Calculated properties

- Ta2TiZnO8 (10-1) (P2, monoclinic): r2SCAN meta-GGA surface energy per unit area 1.25 J/m2
- BiSbTe3 (R3m), (0001) surface: r²SCAN+rVV10 electron affinity χ from a semilocal functional 4.19 eV, semi-local DFT ionization potential (IP) 4.48 eV
- PdCs3Br5 (211) (P4/mbm, tetragonal): r²SCAN+rVV10 surface energy per unit area 0.27 J/m2
- Ga2InN3 (Cmc2_1, orthorhombic): HSE06 hybrid DFT net spin moment 0.00 μ_B/atom
- Pd2Sc7Te2 (010) (Imm2, orthorhombic): r2SCAN meta-GGA surface energy per unit area 0.88 J/m2
- beta-Ga2O3 (C2/m): r²SCAN+rVV10 mean atomic volume 10.4 Å^3/atom [experiment: volume = 10.44 Å³/atom (273 K, diffraction)]
- VGe2 (P6_222, hexagonal): r2SCAN meta-GGA volumetric mass density 7.52 g/cc, decomposition energy (negative if stable) 95 meV per atom, cohesion energy 4.27 eV/atom, D(E_F) 0.38 per eV per atom
- W5Nb (Cmmm, orthorhombic), F_i: r2SCAN meta-GGA binding energy of an extra fluorine atom to the host lattice -1.90 eV, ΔV on adding one F atom 11.7 Å³, M_tot(host cell + one F atom) − M_tot(host cell) 0.00 μB